Computed values

[PET-OMat-S (machine-learned potential)] monoclinic Ir1 Nb9 in C2/m (remark: without LO-TO splitting): highest zone-center phonon frequency = 236 cm⁻¹
[r2SCAN+D3(BJ)] orthorhombic Cl (chlorine) in Cmce, at 3 GPa (remark: without LO-TO splitting): highest zone-center phonon frequency = 495 cm⁻¹ [experiment: Cl (Cmce) at ambient pressure: highest zone-centre phonon 540 cm⁻¹ (15 K, Raman spectroscopy)]
[CHGNet 0.3.0 (machine-learned potential)] orthorhombic Fe3 Ni1 O6 in Cmmm (remark: not the ground state; without LO-TO splitting): highest zone-center phonon frequency = 725 cm⁻¹
[PET-OMat-S (machine-learned potential)] orthorhombic Co1 Ni1 Pt1 Si3 in Pmm2 (remark: doubtful: it relaxed to a cell whose proportions differ from the given one's by over 8%; without LO-TO splitting): highest zone-center phonon frequency = 407 cm⁻¹
[PET-OMat-S (machine-learned potential)] orthorhombic Re4 Si1 Ti3 in Pmmm (remark: without LO-TO splitting): highest zone-center phonon frequency = 326 cm⁻¹
[PET-OMat-S (machine-learned potential)] rhombohedral Al1 In4 N1 Sb4 in R3m (remark: without LO-TO splitting): highest zone-center phonon frequency = 476 cm⁻¹
[PBEsol] CaPt2GeSi in P4/nmm (remark: without LO-TO splitting): highest zone-center phonon frequency = 388 cm⁻¹
[MACE-MPA-0 (machine-learned potential)] tetragonal Co2 Cr1 Ga2 Ir2 Zn1 in P4mm (remark: without LO-TO splitting): highest zone-center phonon frequency = 235 cm⁻¹
[HSE06] Al5PtCo2 in I4/mmm (remark: without LO-TO splitting): highest zone-center phonon frequency = 390 cm⁻¹
[PET-OMat-S (machine-learned potential)] Ag5In2Sn in I4/mmm (remark: without LO-TO splitting): highest zone-center phonon frequency = 162 cm⁻¹
[MACE-MPA-0+D3(BJ) (machine-learned potential)] cubic Ca1 La2 O4 in Fd3̄m (remark: without LO-TO splitting): highest zone-center phonon frequency = 466 cm⁻¹
[SevenNet-l3i5 (machine-learned potential)] hexagonal Si1 Ti1 Zr1 in P6̄2m (remark: without LO-TO splitting): highest zone-center phonon frequency = 360 cm⁻¹
[PET-OMat-S (machine-learned potential)] orthorhombic Cr3 Fe1 in Cmcm (remark: without LO-TO splitting): highest zone-center phonon frequency = 316 cm⁻¹
[PET-OMat-S (machine-learned potential)] Sn8GeSi7 in P-4 (remark: without LO-TO splitting): highest zone-center phonon frequency = 403 cm⁻¹
[EAM (force field)] tetragonal Au4 Pd4 Zr1 in I4/mmm (remark: without LO-TO splitting): highest zone-center phonon frequency = 179 cm⁻¹
[PET-MAD-S 1.6 (machine-learned potential)] tetragonal Ag6 As2 Sr1 in P4/mmm (remark: without LO-TO splitting): highest zone-center phonon frequency = 158 cm⁻¹
[MACE-MPA-0 (machine-learned potential)] monoclinic Na1 Rb1 Se2 Zn1 in C2/c (remark: without LO-TO splitting): highest zone-center phonon frequency = 214 cm⁻¹
[PET-OMat-S (machine-learned potential)] trigonal Co1 Fe1 In1 in P3m1 (remark: without LO-TO splitting): highest zone-center phonon frequency = 248 cm⁻¹
[SevenNet-0 (machine-learned potential)] tetragonal Cd2 Ge1 P4 Pb1 in I4̄ (remark: without LO-TO splitting): highest zone-center phonon frequency = 294 cm⁻¹
[PET-OMAD-S+D3(BJ) (machine-learned potential)] monoclinic Al5 As2 Ga1 P4 in Cm (remark: without LO-TO splitting): highest zone-center phonon frequency = 448 cm⁻¹
[BEEF-vdW] trigonal Ga2 Ge1 O6 Zn1 in P3̄m1 (remark: without LO-TO splitting): highest zone-center phonon frequency = 755 cm⁻¹
[PET-OMAD-S (machine-learned potential)] tetragonal Al2 Cd1 Te4 in P4̄2m (remark: without LO-TO splitting): highest zone-center phonon frequency = 346 cm⁻¹
[PBEsol] orthorhombic Ba2 La1 O6 Ta1 in Pmm2 (remark: without LO-TO splitting): highest zone-center phonon frequency = 781 cm⁻¹
[r2SCAN+D3(BJ)] orthorhombic C₂H₃P in Cmc2₁, at 3 GPa (remark: without LO-TO splitting): highest zone-center phonon frequency = 3047 cm⁻¹